First-principles data

LDA (VWN) run on TiZrPTe2 (R3m) finished: average DOS within approximately ±0.2 eV of the Fermi level = 0.453 states/eV per atom
MACE-MPA-0 (machine-learned potential) run on TiMoN2 (P-6m2), (11-20) surface, 4.3 Å film finished: surface energy per unit area = 2.17 J m-2
DFT-r2SCAN run on (010)-oriented In3AlGaN2As3 surface (Cm), 5.8-Å-thick slab finished: theoretical E_gap = 0.83 eV
PBEsol+SOC run on Ru, (0001) film, about 9 Å thick, with Mo for the outermost Ru finished: work function Φ = 5.04 eV
DFT-PBEsol run on Bi2Sb2SeSTe4, 2D slab (remark: doubtful: it includes the strain energy of another functional's geometry) finished: mixing enthalpy ΔH_mix with respect to BiSbSeTe2 and BiSbSTe2 in the same 2D structure = -1.674 meV atom⁻¹
DFT-PBE run on orthorhombic tungsten diphosphide (remark: doubtful: it includes the strain energy of another functional's geometry) finished: formation energy per atom = -0.39 eV per atom
DFT-r2SCAN run on Mg2ZnCd3O6 (Cm) finished: theoretical density = 5.423 g/cm3, average distance from each atom to its closest neighbor = 2.025 Å, unit-cell parameter a = 12.66 Å, unit cell dimension b = 3.403 Å, unit cell dimension c = 8.011 Å, angle β between the conventional lattice vectors a and c = 103.9 degrees
HSE06@PBE run on (111)-oriented antifluorite potassium hexachloroplatinate surface, 17.3-Å-thick slab finished: theoretical E_gap = 3.28 eV
DFT (LDA) run on Ti2MnOs (Fm-3m) (remark: doubtful) finished: spin polarization near the Fermi level = -21.34 %, highest spin moment of any atom = 0.493 μB
PBE+D3(BJ) run on β-zirconium nitride chloride, sulfur dopant on a chlorine site (SCl), sublattice concentration 1/8 finished: total spin moment per cell = 0.924 μB, highest spin moment of any atom = 0.194 μB
DFT-r2SCAN run on CoRu (P4/mmm), copper dopant on a ruthenium site (CuRu), sublattice concentration 1/16 finished: average DOS within approximately ±0.4 eV of the Fermi level = 1.185 states/eV per atom, spin polarization near the Fermi level = -19.97 %, highest spin moment of any atom = 1.528 μB
revPBE run on Ga5AlPAs5 (Pm), zinc dopant on a gallium site (ZnGa) (site 1 of 5), sublattice concentration 1/10 (remark: doubtful: it includes the strain energy of another functional's geometry) finished: substitution energy = 0.72 eV
DFT-PBE run on (110)-oriented WMoN surface (P2/m), 9.9-Å-thick slab finished: average distance from each atom to its closest neighbor = 2.107 Å, height difference between the highest and lowest nuclei in the film = 8.121 Å, minimum interatomic distance = 2.052 Å
DFT (LDA) run on δ-GaSe (P63mc), sheet, 1 layer finished: ionization potential = 6.01 eV; vs measured: GaSe (P-6m2): ionisation energy = 5.4 eV (ultraviolet photoemission in ultrahigh vacuum)
DFT-PBE run on Sr2Zr2Ir4Ga (C2/m) finished: average DOS within approximately ±0.4 eV of the Fermi level = 0.598 states/eV per atom
HSE06@PBE run on Ge3Si (P63mc), (10-10) surface, 3.5 Å film, hydrogen-capped finished: E_vac − E_CBM = 2.97 eV
DFT-PBE run on Hf3O (R-3c), selenium dopant on an oxygen site (SeO), sublattice concentration 1/8 finished: average DOS within approximately ±0.4 eV of the Fermi level = 0.535 states/eV per atom
DFT-PBE run on (001)-oriented MgTiN2 surface (Pnma), 10.7-Å-thick slab finished: ionization potential = 4.05 eV
DFT-HSE06 run on Ga3PAs2 (P3m1) finished: theoretical widest gap in the density of states around E_F = 1.324 eV, theoretical ε(lowest unoccupied) − ε(highest occupied) = 1.324 eV
RPBE run on (0001)-oriented alpha-titanium surface, 13.9-Å-thick slab (remark: doubtful: it includes the strain energy of another functional's geometry) finished: surface energy per unit area = 1.86 J m-2; vs measured: Ti (P63/mmc): mean surface energy = 1.7 J/m²
HSE03 run on InGaAlP3 (P3m1), (11-20) surface, 4.0 Å film finished: ionization potential = 6.00 eV
PET-MAD-S 1.6 (machine-learned potential) run on Pd (Fm-3m) finished: G_Hill = 39.28 GPa, VRH-averaged elastic modulus E = 109.6 GPa, stiffness matrix element C11 = 199.1 GPa, stiffness matrix element C12 = 161.7 GPa, stiffness matrix element C44 = 64.26 GPa; vs measured: shear modulus = 48 GPa (fcc, 293 K), Young's modulus = 117 GPa (99.5% purity), C11 = 227.1 GPa (single crystal, 300 K), C12 = 176.04 GPa (fcc, single crystal, 300 K, adiabatic), C44 = 71.1 GPa (single crystal)
DFT-r2SCAN run on YScTa2O8 (P2) (remark: doubtful: it includes the strain energy of another functional's geometry) finished: alloy formation enthalpy from the P2/c parent compounds YTaO4 and ScTaO4 = 20.66 meV atom⁻¹
DFT-PBEsol run on SnPb2HgSeTe3 (Pm) finished: volume = 30.9 Å³/atom
DFT (LDA) run on Li2Be2GeS (P4mm), neutral antisite beryllium on the germanium sublattice (BeGe), supercell of 24 atoms finished: total spin moment per cell = 0.000 μB, highest spin moment of any atom = 0.000 μB
PBE+D3(BJ) run on BiSb5Te9 (Cm) finished: unit-cell parameter a = 20.10 Å, unit cell dimension b = 4.291 Å, unit cell dimension c = 14.06 Å, theoretical density = 6.839 g/cm3, average distance from each atom to its closest neighbor = 3.036 Å, angle β between the conventional lattice vectors a and c = 128.1 degrees
DFT-PBEsol run on (10-10)-oriented wurtzite magnesium oxide surface (P63mc), 8.6-Å-thick slab finished: ionization potential = 5.50 eV; vs measured: MgO (Fm-3m): ionisation energy = 6.7 eV (MIES)
MS2 run on Cu6SbAsSe8 (Amm2) (remark: doubtful: it includes the strain energy of another functional's geometry) finished: formation energy per atom = -0.09 eV per atom
DFT-r2SCAN run on Rh2Sn (Pnma), aluminum dopant on a tin site (AlSn), sublattice concentration 1/8 (remark: doubtful: it includes the strain energy of another functional's geometry) finished: substitution energy = -0.91 eV
DFT-HSE06 run on MoTe4Br (P-1), 2D slab, 2L finished: theoretical lowest direct bandgap = 1.452 eV
DFT-r2SCAN run on Mg2Zn3Cd3O8 (Pm) finished: volume = 13.4 Å³/atom
DFT-PBEsol run on WC-type tungsten mononitride, oxygen dopant on a nitrogen site (ON), 5.56% O-doped, under +0.8% (0001) epitaxial strain finished: average DOS within approximately ±0.4 eV of the Fermi level = 0.447 states/eV per atom